scandium lutetium oxide (ScLuO3) in P3m1, ε_biax = +2.4% in the (0001) plane by PBEsol -> a-axis lattice constant 3.536 angstrom, cell length c 5.438 angstrom, D_calc 7.557 g cm⁻³, ⟨d_NN⟩ 2.150 angstrom, minimum distance from O to its nearest neighbors 2.058 angstrom, maximum distance from O to its first-shell neighbors 2.811 angstrom
LiNbO3-type LiTaO3, ε_biax = +3.6% in the (0001) plane by PBE -> a-axis lattice constant 5.380 angstrom, cell length c 13.67 angstrom, D_calc 6.858 g cm⁻³, ⟨d_NN⟩ 1.991 angstrom, minimum distance from Li to its nearest neighbors 2.208 angstrom, maximum distance from Li to its first-shell neighbors 2.321 angstrom; vs expt.: unstrained LiTaO3 (R3c): a = 5.151, c = 13.775 Å (synchrotron powder X-ray diffraction); unstrained LiTaO3 (trigonal, R3c): density 7.45 g/cm³ (single crystal, 298 K)
Sr2Sn2O5Te in I422, external pressure of 2 GPa by r2SCAN -> a-axis lattice constant 5.857 angstrom, cell length c 9.532 angstrom, D_calc 6.300 g cm⁻³, ⟨d_NN⟩ 2.329 angstrom
indium gallium aluminum nitride (InGaAl2N4) in P-42m, +1.6% uniaxial strain parallel to [001] by PBEsol -> a-axis lattice constant 4.536 angstrom, cell length c 4.619 angstrom, D_calc 5.146 g cm⁻³, ⟨d_NN⟩ 1.947 angstrom, minimum distance from Al to its nearest neighbors 1.915 angstrom, maximum distance from Al to its first-shell neighbors 1.915 angstrom